| Crystal | Symmetry | System | Functional | Remark | Calculated Eg (direct) [eV] | lab value |
|---|---|---|---|---|---|---|
| Al₂Ga₂InSb₅ | R3m, rhombohedral | - | DFT-PBEsol | doubtful: the gap is so narrow that the bands may be crossed or inverted | 0.074 | - |
| MoW₃S₈ | P-6m2, hexagonal | +2.4% uniaxial strain along [0001], other dimensions held | B3LYP | - | 2.514 | Mo0.25W0.75S2 (alloy, P63/mmc): band gap = 2.27 eV (1 layer, 300 K, scanning tunnelling spectroscopy) |
| SnGaScMgN₄ | Pm, monoclinic | - | DFT (LDA) | - | 1.440 | - |
| WO₃ | Pm-3m, cubic | -3% uniaxial strain along [110], other dimensions held | B3LYP | - | 3.095 | unstrained WO3 (P21/c): smallest direct gap = 3.5 eV (direct optical gap, photoelectrochemical) |
| CdCl₂ | R-3m, rhombohedral | +4.5% biaxial strain in the (0001) plane, other dimensions held | HSE06@PBE | - | 4.518 | unstrained CdCl2 (R-3m): band gap = 6.4 eV (single crystal, near-normal-incidence reflectance) |
| Cd₂MgSeTe₂ | P3m1, trigonal | - | DFT (LDA) | - | 0.680 | - |
| Cu₂O | R-3m, rhombohedral | - | GLLB-SC | - | 2.379 | Cu2O (Pn-3m): band gap = 2.17 eV (300 K, direct) |
| ZrSi₃O₈ | R3m, rhombohedral | - | DFT-PBEsol | - | 4.617 | - |
| SnCdO₃ | R32, rhombohedral | +0.75% uniaxial strain along [1-100] | DFT-PBEsol | - | 0.572 | unstrained SnCdO3 (Pnma): optical gap = 3.0 eV (at an unstated temperature) |
| GaAlN2 | P3m1 | +3% biaxial strain in the (0001) plane, other dimensions held | B3LYP | - | 4.123 | - |
| sinoite (Si₂N₂O) | - | - | DFT-PBEsol | - | 4.857 | - |
| alpha-Si₃N₄ | - | at 6 GPa | optB88-vdW | - | 4.837 | Si3N4 (P31c) at ambient pressure: optical gap = 5.6 eV (powder, diffuse reflectance edge) |
| NbLi₃S₄ | P-43m, cubic | - | DFT-PBEsol | - | 3.073 | - |
| paraelectric LiNbO3 | R-3c | at 3 GPa | GLLB-SC | - | 5.088 | LiNbO3 (R3c) at ambient pressure: smallest direct gap = 4.12 eV (optical absorption) |
| ScGe₂SbSe₅ | P3m1, trigonal | - | DFT-r2SCAN | - | 0.758 | - |
| InGa2Al2As5 | I-4m2 | +1% biaxial strain in the (001) plane | DFT-PBEsol | - | 0.547 | - |
| Al2PAs | R3m | at 3 GPa | DFT-PBEsol | - | 2.075 | - |
| NaAu₂ClBr₂ | P3m1, trigonal | at 1 GPa | HSE03 | - | 0.848 | - |
| NiO | P4₂/mmc, tetragonal | -1% uniaxial strain along [100] | DFT-HSE06 | - | 2.269 | unstrained NiO (R-3m): band gap = 4.0 eV (powder, O K-edge x-ray emission and absorption) |
| HgGeS₂ | - | freestanding sheet | DFT-HSE06 | - | 0.877 | - |
| AgHgAsS3 | Cc | -1.5% biaxial strain in the (001) plane | HSE06@PBE | - | 2.269 | unstrained AgHgAsS3 (Cc): optical gap = 1.9 eV (at an unstated temperature) |
| SnSi₄C₅ | R3m, rhombohedral | -1.5% biaxial strain in the (0001) plane | DFT (LDA) | - | 2.552 | - |
| La2YLuO6 | P3m1 | -0.5% uniaxial strain along [0001] | HSE06@PBE | - | 6.150 | - |
| Zn₅Sn₂MgTe₈ | P3m1, trigonal | - | DFT-PBE | - | 1.029 | - |
| GaInO₃ | Pnma, orthorhombic | - | DFT-PBEsol | - | 1.749 | GaInO3 (β-Ga2O3 type, C2/m): band gap = 3.3 eV (approximate) |
| SnSi₂Ge₃ | I-4m2, tetragonal | - | SCAN | - | 0.354 | - |
| Ga₂InScO₆ | R3, rhombohedral | - | DFT-HSE06 | - | 4.315 | - |
| PtN6H12O4 | C2/m | - | DFT (LDA) | doubtful: the cells may be in different spin or electronic states, so their differences needn't come from the stated change | 0.288 | - |
| Al₄SbPAs₂ | Pm, monoclinic | +1.5% uniaxial strain along [001], other dimensions held | HSE06@PBE | - | 1.301 | - |
| B3 AlAs | - | -3% uniaxial strain along [111] | DFT (LDA) | - | 1.568 | unstrained AlAs (zincblende, F-43m): smallest direct gap = 3.14 eV (300 K, transmission) |
| Sc₃GaO₆ | R3, rhombohedral | - | DFT-PBE | - | 4.562 | - |
| LuGa2AlO6 | R3 | - | DFT-PBE | - | 3.348 | - |